Simulation summary

Calculations on MgTlBi in Pnma with r²SCAN+rVV10 yield a volume of 29.9 Å³ per atom.
Calculations on AgTaS₃ in Cmcm with r²SCAN+rVV10 yield a volume of 18.4 Å³ per atom. In the lab, AgTaS3 (Cmcm) shows a volume of 18.39 Å³/atom (diffraction).
With r²SCAN+U, we obtain for LiMoP₂O₇ in P1 a volume of 12.3 Å³ per atom. Experimentally, LiMoP2O7 (P21) has a volume of 12.40 Å³/atom (diffraction).
With r²SCAN+U, we obtain for tungsten trifluoride (WF₃) in Im3̄ a volume of 15.6 Å³ per atom.
With DFT-PBE, we obtain for Cs2BaEuI6 in R3 a volume of 58.5 Å³ per atom.
Calculations on lanthanum zinc titanate (La₂ZnTiO₆) in R3̄ with DFT-r2SCAN yield a volume of 12.3 Å³ per atom. In the lab, La2ZnTiO6 (P21/c) shows a volume of 12.33 Å³/atom (diffraction).
With DFT-PBE, we obtain for HfGeSe in P4/nmm a volume of 19.1 Å³ per atom. As measured, HfGeSe (P4/nmm) has a volume of 18.61 Å³/atom (diffraction).
Calculations on PbRhO3 in Fd-3m (no spin) with DFT-r2SCAN yield a volume of 13.1 Å³ per atom.
Calculations on Na2Cr3As3 in Pm with DFT-r2SCAN yield a volume of 20.4 Å³ per atom.
Calculations on RbCu₂Cl₃ in Cmcm with DFT-HSE06 yield a volume of 26.3 Å³ per atom.
Calculations on Li10Hg2S7 in Cm with DFT-r2SCAN yield a volume of 17.8 Å³ per atom.
With DFT-r2SCAN, we obtain for CaCoO₂ in Fd3̄m a volume of 11.4 Å³ per atom.
With PBE0, we obtain for NaLuHgF₆ in P6̄2c a volume of 12.1 Å³ per atom.
With DFT-HSE06, we obtain for Cs2KFeF6 in Fm-3m a volume of 19.0 Å³ per atom.
Calculations on BaMnAsP in Imm2 with DFT-r2SCAN yield a volume of 24.4 Å³ per atom.
Calculations on Pd₃Zn₄ in R3̄ with DFT-r2SCAN yield a volume of 14.0 Å³ per atom.